compound, symmetry, system, measured, functional, calculated electronic band gap [eV]
ordered H₂Mg₀.₅Zn₀.₅O₂, C2/m, -, -, PBE+D3(BJ), 3.04
vacancy-ordered double perovskite cesium hexabromoplatinate(110) surface, -, d_slab = 15.0 Å, bulk Cs2PtBr6 (Fm-3m): optical gap 1.88 eV (powder), r2SCAN+D3(BJ)-ATM, 1.53